Computed values

HSE06 predicts that YbUSi2O7 (space group C2, No. 5) has a largest unsigned sphere-projected magnetic moment among uranium sites of 1.94 μ_B and a largest unsigned sphere-projected magnetic moment among ytterbium sites of 0.32 μ_B.
HSE06 predicts that BaCoF5 (space group P2_12_12_1, No. 19) has a largest unsigned sphere-projected magnetic moment among cobalt sites of 3.15 μ_B and a largest unsigned sphere-projected magnetic moment among fluorine sites of 0.15 μ_B.
HSE06 gives Ni3Fe2Sb(PO4)6 (space group R3) a largest unsigned sphere-projected magnetic moment among iron sites of 4.15 μ_B and a largest unsigned sphere-projected magnetic moment among nickel sites of 1.71 μ_B.
HSE06 gives Cs2WBr6 (space group Fm-3m, No. 225) a largest unsigned sphere-projected magnetic moment among tungsten sites of 1.35 μ_B.
HSE06 gives Rb3Cu2MgCl9 (space group P-3m1, No. 164) a largest unsigned sphere-projected magnetic moment among copper sites of 0.71 μ_B.
HSE06 gives CrPaO4 (space group Pbcn, No. 60) a largest unsigned sphere-projected magnetic moment among chromium sites of 2.43 μ_B.
HSE06 predicts that CaFeO3 (space group Imma, No. 74) has a largest unsigned sphere-projected magnetic moment among iron sites of 3.51 μ_B. In the lab, CaFeO3 (Pnma) shows an ordered moment of 3.5 μB (for Fe, the larger of two Fe moments, in a spiral model, at 15 K, by neutron diffraction, on a powder).
HSE06 gives BaLa5Cr5TiO18 (space group P3, No. 143) a largest unsigned sphere-projected magnetic moment among chromium sites of 2.42 μ_B.
HSE06 predicts that Cs2SrZn3F12 (space group R-3m, No. 166) has a largest unsigned sphere-projected magnetic moment among zinc sites of 0.21 μ_B and a largest unsigned sphere-projected magnetic moment among fluorine sites of 0.15 μ_B.
HSE06 predicts that RbNiPO4 (space group R-3, No. 148) has a largest unsigned sphere-projected magnetic moment among nickel sites of 1.74 μ_B.
HSE06 gives Na3Cr3MoO8 (space group C2/m, No. 12) a largest unsigned sphere-projected magnetic moment among chromium sites of 2.48 μ_B and a largest unsigned sphere-projected magnetic moment among molybdenum sites of 1.06 μ_B.
HSE06 predicts that YMnF7 (space group P21/c) has a largest unsigned sphere-projected magnetic moment among manganese sites of 2.51 μ_B.
HSE06 predicts that SrRh2F11 (space group I4/mcm, No. 140) has a largest unsigned sphere-projected magnetic moment among rhodium sites of 0.86 μ_B and a largest unsigned sphere-projected magnetic moment among fluorine sites of 0.16 μ_B.
HSE06 predicts that BaCu2V2O8 (space group I-42d, No. 122) has a largest unsigned sphere-projected magnetic moment among copper sites of 0.75 μ_B.
HSE06 predicts that SrCu7O12 (space group Im-3, No. 204) has a largest unsigned sphere-projected magnetic moment among copper sites of 0.97 μ_B.
HSE06 gives Cs2MnSiO4 (space group Cmc2_1, No. 36) a largest unsigned sphere-projected magnetic moment among manganese sites of 3.99 μ_B.
HSE06 predicts that MgZnNiF6 (space group P-31c) has a largest unsigned sphere-projected magnetic moment among nickel sites of 1.78 μ_B.
HSE06 gives NaAl2WO6 (space group C2/c, No. 15) a largest unsigned sphere-projected magnetic moment among tungsten sites of 0.41 μ_B.
HSE06 predicts that Y4ScSe4 (space group I4/m, No. 87) has a largest unsigned sphere-projected magnetic moment among scandium sites of 0.32 μ_B.
HSE06 predicts that Ca2ZrMoO6 (space group P-1, No. 2) has a largest unsigned sphere-projected magnetic moment among molybdenum sites of 1.06 μ_B.
HSE06 gives Rb2VI2Cl4 (space group I4/mmm) a largest unsigned sphere-projected magnetic moment among vanadium sites of 0.98 μ_B.
HSE06 predicts that Cs2PbNiCl6 (space group Fm-3m, No. 225) has a largest unsigned sphere-projected magnetic moment among nickel sites of 1.68 μ_B.
HSE06 predicts that TiVMo2O6 (space group R3, No. 146) has a largest unsigned sphere-projected magnetic moment among vanadium sites of 2.02 μ_B and a largest unsigned sphere-projected magnetic moment among molybdenum sites of 1.66 μ_B.
HSE06 gives Ag2NiSnF8 (space group P2/m, No. 10) a largest unsigned sphere-projected magnetic moment among nickel sites of 1.73 μ_B.